First-principles data

Compound; Symmetry; Functional; Volume [Å³ per atom]; measured
GeBi2Te4; I-4m2; PET-OMAD-S (machine-learned potential); 32.3; GeBi2Te4 (R-3m): volume = 29.61 Å³/atom (diffraction)